HfZrO4 (P-4m2), +1.6% isotropic strain within the (001) plane; mBJ; calculated electronic band gap: 5.18 eV
Mg5S4Se (Cm); PET-OMat-S (machine-learned potential); cell volume per atom: 23.8 Å³ per atom
Li16Sb2N8O (R-3); PBE+D3; calculated smallest direct gap: 2.615 eV
SiO2 (Ima2), [100] axis strained uniaxially by -2%; DFT (PBEsol); calculated smallest direct gap: 5.931 eV; vs measured: unstrained SiO2 (P42/mnm): optical gap = 8.75 eV (single crystal, 290 K, optical absorption threshold)
BaPbTi2O6 (Pmm2); DFT (r2SCAN) (remark: doubtful: it relaxed to a cell whose proportions differ from the given one's by over 8%); cell volume per atom: 12.9 Å³ per atom
ScAlN2 (C2/m); DFT (PBEsol); ⟨d⟩ from the Al site to its 6 NNs: 2.121 Å
wurtzite CdO; PBE+D3; cell volume per atom: 16.7 Å³ per atom; vs measured: CdO (Fm-3m): volume = 12.94 Å³/atom (diffraction)
vacancy-ordered double perovskite Cs2SnCl6, -1.2% isotropic strain within the (001) plane; vdW-DF-cx; strain energy: 0.509 meV per atom; mean in-plane normal stress in the tension-positive convention: -0.247 GPa
PdSeS (P21/c); DFT (PBEsol) (remark: doubtful); b-axis lattice constant: 7.604 Å; lattice constant c: 5.589 Å
Li2BaMgP2O8 (P-3m1); DFT (PBEsol); frequency of the lowest Γ-point optical mode (negative values denote imaginary frequencies): -180.8 cm^-1; mean clamped-ion dielectric constant: 2.896; n_avg (long-wavelength limit, mean over directions): 1.702; Δn (ne − no): -0.022
Hf3P2S3 (P-62m), -1.5% isotropic strain within the (0001) plane; DFT (PBEsol); calculated electronic band gap: 0.00 eV
Pt4GeSi3 (Pm); DFT (PBE); theoretical density: 12.35 g/cc; mean distance to the closest neighbouring atom: 2.444 Å; a-axis lattice constant: 5.708 Å; b-axis lattice constant: 3.659 Å; lattice constant c: 6.035 Å; conventional-cell β: 90.19 deg
Tl2TeCl6 (Fm-3m); DFT (PBEsol); cell volume per atom: 28.0 Å³ per atom; vs measured: volume = 28.68 Å³/atom (diffraction)
SrTiO3 (Amm2), +2% isotropic strain within the (010) plane; HSEsol; calculated electronic band gap: 3.51 eV; vs measured: unstrained SrTiO3 (cubic perovskite, Pm-3m): band gap = 3.2 eV
IrPd2NiSi4 (Pm); DFT (PBE); cell volume per atom: 14.2 Å³ per atom
NbNiSi (F-43m), -2.25% isotropic strain within the (111) plane; DFT-LDA; electronic density of states near the Fermi level (within about 0.2 eV): 0.880 states/eV per atom; ⟨vF⟩: 3.229 10⁵ m/s; strain energy: 15.06 meV per atom; mean in-plane normal stress in the tension-positive convention: -7.253 GPa